[PBE+D3] YCu2 (space group No. 74): second-order elastic constant C33 = 135 GPa, second-order elastic constant C44 = 18.2 GPa, second-order elastic constant C66 = 17.7 GPa
[r2SCANh] yttrium iron garnet (Y3Fe5O12): second-order elastic constant C33 = 277 GPa, second-order elastic constant C44 = 78.3 GPa, second-order elastic constant C66 = 78.3 GPa; vs observed: C44 = 76.6 GPa (298 K, ultrasonic velocities)
[revTPSS] W: second-order elastic constant C33 = 567 GPa, second-order elastic constant C44 = 161 GPa, second-order elastic constant C66 = 161 GPa; vs observed: C44 = 153 GPa (single crystal)
[rVV10] Ba2YCu4O8 (space group Cmmm): second-order elastic constant C33 = 174 GPa, second-order elastic constant C44 = 12.9 GPa, second-order elastic constant C66 = 50.4 GPa
[LAK] PbHfO3 (space group Pbam): second-order elastic constant C33 = 263 GPa, second-order elastic constant C44 = 80.2 GPa, second-order elastic constant C66 = 86.6 GPa
[optB86b-vdW] spinel MnFe2O4 (space group Fd-3m): second-order elastic constant C33 = 204 GPa, second-order elastic constant C44 = 64.4 GPa, second-order elastic constant C66 = 64.4 GPa
[hybrid DFT (HSE06)] YAl2 (space group No. 227): second-order elastic constant C33 = 187 GPa, second-order elastic constant C44 = 61.3 GPa, second-order elastic constant C66 = 61.3 GPa
[DFT (r2SCAN)] CsCl-type TmZn: second-order elastic constant C33 = 107 GPa, second-order elastic constant C44 = 56.5 GPa, second-order elastic constant C66 = 56.5 GPa; vs observed: C44 = 52.2 GPa (300 K)
[LAK] xenotime-type LuPO4: second-order elastic constant C33 = 413 GPa, second-order elastic constant C44 = 87.0 GPa, second-order elastic constant C66 = 24.2 GPa; vs observed: C33 = 382 GPa (Brillouin scattering), C44 = 84.6 GPa (Brillouin scattering), C66 = 21.7 GPa (Brillouin scattering)
[vdW-DF3-opt2] hcp Mg (space group No. 194): second-order elastic constant C33 = 60.8 GPa, second-order elastic constant C44 = 16.5 GPa, second-order elastic constant C66 = 16.5 GPa; vs observed: C33 = 61.64 GPa (single crystal, 298 K, adiabatic, ultrasonic pulse), C44 = 16.42 GPa (single crystal, 298 K, adiabatic, ultrasonic pulse), C66 = 16.8 GPa (hcp, single crystal, from (c11-c12)/2)
[DFT (LDA)] sodalite-type Ca4Al6WO16 (space group No. 217): second-order elastic constant C33 = 114 GPa, second-order elastic constant C44 = 53.4 GPa, second-order elastic constant C66 = 53.4 GPa
[BLYP] post-perovskite CaIrO3: second-order elastic constant C33 = 307 GPa, second-order elastic constant C44 = 51.2 GPa, second-order elastic constant C66 = 54.5 GPa
[r2SCANh] B20 CoSi: second-order elastic constant C33 = 443 GPa, second-order elastic constant C44 = 143 GPa, second-order elastic constant C66 = 143 GPa; vs observed: C44 = 115.9 GPa (single crystal, 300 K)
[rev-vdW-DF2] hcp Ho: second-order elastic constant C33 = 90.9 GPa, second-order elastic constant C44 = 27.0 GPa, second-order elastic constant C66 = 26.9 GPa; vs observed: C33 = 80.15 GPa (α, hcp, single crystal, 300 K, adiabatic), C44 = 25.9 GPa (295 K, measured values compiled by Hearmon)
[DFT-PBE] rock-salt RbF (space group Fm-3m): second-order elastic constant C33 = 48.6 GPa, second-order elastic constant C44 = 10.6 GPa, second-order elastic constant C66 = 10.6 GPa; vs observed: C44 = 9.25 GPa (NaCl structure, single crystal, 298 K, adiabatic, ultrasonic)
[hybrid DFT (HSE06)] antifluorite Mg2Ge (space group Fm-3m): second-order elastic constant C33 = 120 GPa, second-order elastic constant C44 = 46.7 GPa, second-order elastic constant C66 = 46.7 GPa; vs observed: C44 = 47 GPa (single crystal, 298 K, adiabatic)
[RPBE] LuNi2B2C (space group No. 139): second-order elastic constant C33 = 296 GPa, second-order elastic constant C44 = 53.8 GPa, second-order elastic constant C66 = 131 GPa; vs observed: C33 = 306.8 GPa (77 K, ultrasonic phase method), C44 = 59.7 GPa (77 K, ultrasonic phase method), C66 = 157.1 GPa (77 K, ultrasonic phase method)
[MS2] Cd2SiO4 (space group Fddd): second-order elastic constant C33 = 275 GPa, second-order elastic constant C44 = 24.0 GPa, second-order elastic constant C66 = 40.0 GPa
[DFT (LDA)] rhombohedral Sb2Te3: second-order elastic constant C33 = 57.9 GPa, second-order elastic constant C44 = 39.8 GPa, second-order elastic constant C66 = 32.9 GPa
[AM05] NH4Cl phase III: second-order elastic constant C33 = 43.5 GPa, second-order elastic constant C44 = 10.7 GPa, second-order elastic constant C66 = 10.7 GPa
[r2SCAN0] Tl3AsSe3 (space group No. 160): second-order elastic constant C33 = 23.9 GPa, second-order elastic constant C44 = 6.3 GPa, second-order elastic constant C66 = 6.5 GPa; vs observed: C33 = 37.2 GPa (acoustic velocity), C44 = 8.15 GPa (acoustic velocity)
[revPBE] cubic Mg2Si: second-order elastic constant C33 = 113 GPa, second-order elastic constant C44 = 43.3 GPa, second-order elastic constant C66 = 43.3 GPa; vs observed: C44 = 46.4 GPa (single crystal, 298 K, adiabatic)
[BEEF-vdW] MnAl2O4 spinel (space group No. 227): second-order elastic constant C33 = 247 GPa, second-order elastic constant C44 = 96.9 GPa, second-order elastic constant C66 = 96.9 GPa; vs observed: C44 = 124.9 GPa (single crystal, Brillouin scattering)
[SCAN] zinc blende AlP: second-order elastic constant C33 = 139 GPa, second-order elastic constant C44 = 67.7 GPa, second-order elastic constant C66 = 67.7 GPa